HfEuO2S [P4/mmm] | PBEsol | max. atomic spin moment ms 6.624 Bohr magnetons
ordered W0.5Mo0.5Te2, free-standing 2D crystal | PBEsol | density of states N(E) averaged over approximately EF ± 0.2 eV 0.192 states/eV per atom
TaTi3Si4 [Pmmm] | PBEsol | density ρ 6.263 g/cm³ | ⟨dNN⟩ 2.586 angstrom | cell length a 3.557 angstrom | b lattice parameter 4.311 angstrom | lattice parameter c 7.554 angstrom | average distance from the Ta site to its 12 nearest neighbors 2.762 angstrom
ZrSnS4 [P-3m1] | LDA | average volume per atom 21.2 Å^3/atom
TaWS4, sheet, -0.75% uniaxial strain in its plane, at right angles to a shortest lattice vector | PBEsol | density of states N(E) averaged over approximately EF ± 0.2 eV 0.414 states/eV per atom | E(ε) − E(0) 0.752 meV atom⁻¹ | uniaxial stress (tension positive) -0.960 N/m
InSb3S6 [R3m] | PET-MAD-S 1.6 (machine-learned potential) (remark: doubtful: it includes the strain energy of another functional's geometry) | E_f -0.38 eV per atom
In4NSb3 [P-4m2] | PBEsol | E_f 0.15 eV per atom
nichromite (Cr2NiO4) | PBEsol | cell length a 8.218 angstrom | density ρ 5.425 g/cm³ | ⟨dNN⟩ 1.951 angstrom | smallest first-neighbour distance of chromium 1.963 angstrom | longest Cr–X distance (X = first-shell neighbor) 1.963 angstrom [experiment: a = 8.316 Å (spinel), density 5.27 g/cm³ (spinel)]
Ta2Mo2SeTe7 [Pm], +2.25% biaxial strain in the (001) plane | optB88-vdW | density of states N(E) averaged over approximately EF ± 0.4 eV 0.483 states/eV per atom
SnTiPb2O6 [P4mm], under uniaxial strain of -3.6% in the [001] direction | LDA | mean transverse strain ε_trans 0.907 %
Zr2NO [R-3m], at 2.5 GPa | PBEsol | average volume per atom 11.7 Å^3/atom
Ti3ZnLa2O10 [I-4m2], -0.8% (110) biaxial strain | PET-OMAD-S (machine-learned potential) | average volume per atom 12.1 Å^3/atom
Si clathrate VIII | PET-OMat-S (machine-learned potential) | average volume per atom 22.4 Å^3/atom [experiment: Si (Fd-3m): volume 20.02 Å³/atom (diffraction)]
SnPb5S4Se2 [P1] | LDA (remark: doubtful: it includes the strain energy of another functional's geometry) | E_f -0.55 eV per atom
rhombohedral AlBiO3 [R3c] | MACE-MPA-0 (machine-learned potential) | lowest zone-centre optic mode frequency (negative when imaginary) 72.61 cm^-1
Be [P6_3/mmc] | rev-vdW-DF2 | stiffness matrix element C33 369.4 GPa | stiffness matrix element C44 165.5 GPa | Poisson's ratio νH in the Hill approximation 0.057 | polycrystalline longitudinal sound velocity 13.13 km/s | transverse sound velocity vt of the polycrystalline aggregate 8.998 km/s | elastic-constant Debye temperature TD 1463 K [experiment: C33 336.4 GPa (single crystal, 298 K, adiabatic), C44 154.9 GPa (hexagonal, single crystal), Poisson's ratio 0.08 (I-70-A optical grade), longitudinal speed of sound 12.89 km/s (isotropic), transverse speed of sound 8.88 km/s (polycrystal, 295 K), Debye temperature 1440 K (compiled low-temperature limit)]
ZnAuMn2 [P4/mmm], under uniaxial strain of +2% in the [110] direction | PBEsol | net magnetic moment μ 0.00 μB per atom
Mg3S2Se [Cm] | PBEsol | CBM effective mass 0.23 m_0
KLaTiO4 [P4/nmm], at 5 GPa | PBEsol | average volume per atom 13.4 Å^3/atom [experiment: KLaTiO4 (P4/nmm) at ambient pressure: volume 14.20 Å³/atom (298 K, diffraction)]
WSi2 [P4/mmm] | PBEsol | density ρ 8.464 g/cm³ | ⟨dNN⟩ 2.415 angstrom | cell length a 2.992 angstrom | lattice parameter c 5.261 angstrom | average distance from the W site to its 8 nearest neighbors 2.571 angstrom [experiment: WSi2 (I4/mmm): density 9.8 g/cm³]
Sc3GaN4 [C2/c] | vdW-DF-cx (remark: doubtful: it includes the strain energy of another functional's geometry) | total energy with respect to the Pmmm-ordered phase 2.032 meV atom⁻¹
TlI, free-standing 2D crystal | HSEsol | computed bandgap 3.23 eV
Cu2Sb-type Mn2Sb | PBEsol | density of states N(E) averaged over approximately EF ± 0.4 eV 0.882 states/eV per atom | max. atomic spin moment ms 3.276 Bohr magnetons [experiment: ordered moment 2.1 μB (for Mn, site I, neutron diffraction)]
ordered AlP0.75As0.25 [I-42m], -1% (001) biaxial strain | LDA | harmonic mean of the directional hole effective masses 0.323 m_0 | E(ε) − E(0) 1.687 meV atom⁻¹ | ⟨σ∥⟩ (tension positive) -1.329 GPa